DFT results

PET-OMat-S (machine-learned potential) gives BYNO (Fm-3m, no. 225) a lowest zone-centre optic mode frequency (negative when imaginary) of -77.22 cm⁻¹. rSCAN gives B20 manganese monosilicide (+3% biaxial strain in the (111) plane) (remark: doubtful) a volume of 12.3 Å^3/atom. In the lab, unstrained MnSi (P213) shows a volume of 11.82 Å³/atom (diffraction). PET-MAD-S 1.6 (machine-learned potential) gives AuSbS2 (P3m1) (at 1 GPa) a volume of 25.6 Å^3/atom. rev-vdW-DF2 predicts that zinc-blende copper(I) bromide (+1% biaxial strain in the (001) plane) has a lowest zone-centre optic mode frequency (negative when imaginary) of 126.8 cm⁻¹. GW (G0W0@PBE) predicts that GaAlO3 (R3c, no. 161) (-3% uniaxial strain along [0001]) has a computed minimum direct band gap of 5.793 eV. Experiment gives GaAlO3 (alloy, R-3c) a band gap of 6.45 eV (film, XPS energy-loss onset). HSE06 predicts that InS (P-6m2) has a computed minimum direct band gap of 1.589 eV. Experiment gives InS (β, orthorhombic) a smallest direct gap of 2.58 eV. GW (G0W0@PBE) gives GaAl2P3 (P3m1, no. 156) a computed VBM–CBM gap of 2.23 eV. PBE predicts that NaLi2F3 (I4/mmm, no. 139) (+2% uniaxial strain along [001]) has a length of lattice vector a of 3.081 Å, a lattice parameter c of 13.01 Å, a ρ_calc of 2.524 g cm⁻³, a mean nearest-neighbour (NN) spacing of 2.023 Å, a minimum distance from Na to its nearest neighbors of 2.178 Å and a maximum first-shell bond length around sodium of 2.289 Å. PBEsol predicts that ZnGeS2 (R-3m, no. 166) has an E_form of -0.40 eV/atom. r2SCAN gives CoNi4Si10 (I4/m, no. 87) (at 2.5 GPa) a relative volume variation of -1.389 %. PBEsol predicts that CO2 (P3221) (at 7.5 GPa) has a computed minimum direct band gap of 6.450 eV. LDA gives fcc silver a volume of 16.0 Å^3/atom. In experiments on it, the volume is 17.05 Å³/atom (293 K, diffraction). BLYP+D3 predicts that ordered Mg0.25Zn0.75O (Pmm2, no. 25) has an electron effective mass m* of 0.22 m0. PBEsol predicts that Fe3Ni (Pm-3m, no. 221) (on the lattice of Fe3Pt) has a mean nearest-neighbour (NN) spacing of 2.597 Å and an avg. NN distance at the Ni site (12 neighbors) of 2.597 Å. PBEsol predicts that an atomically thin sheet of Pb3GeSSe7 has a computed VBM–CBM gap of 0.00 eV. PBEsol gives In6PN5 (P31m) a computed VBM–CBM gap of 0.00 eV. PBEsol predicts that Pb4Te3Se (R3m) has an E_form of -0.40 eV/atom. PBE gives orthorhombic PtSi (Pnma) (-1.5% biaxial strain in the (001) plane) a computed VBM–CBM gap of 0.00 eV. Measurements on unstrained PtSi (B31, Pnma) find a band gap of 0 eV (a metal, no gap). PBE+D3(BJ) gives calcium bromide (P-3m1, no. 164) a volume of 32.0 Å^3/atom. When CaBr2 (Pnnm) is measured, the volume is 32.74 Å³/atom (diffraction). HSE06@PBE gives KBiTe2 (R-3m, no. 166) (+0.8% biaxial strain in the (0001) plane) a computed VBM–CBM gap of 1.49 eV. PBEsol predicts that KCuNbN2 (P-4m2, no. 115) (+0.8% biaxial strain in the (100) plane) has a lattice parameter c of 6.274 Å, a ρ_calc of 4.388 g cm⁻³, a mean nearest-neighbour (NN) spacing of 2.214 Å, a minimum distance from K to its nearest neighbors of 2.863 Å, a maximum first-shell bond length around potassium of 3.143 Å and a strain perpendicular to the (100) plane of -0.583 %. PBEsol predicts that Na6SiWO8 (P2, no. 3) (+0.5% biaxial strain in the (100) plane) has a strain energy E_s of 0.242 meV per atom and an average in-plane stress (σ_xx + σ_yy)/2 (tensile > 0) of 0.663 GPa. PBE gives SiGe2N4 (P21/m, no. 11) a m_h* (harmonic average over directions) of 1.401 m0. r2SCAN gives CsCl-type MgRh (Pm-3m, no. 221) an average Fermi velocity of 7.127 10⁵ m/s and a melting point of 1704 K.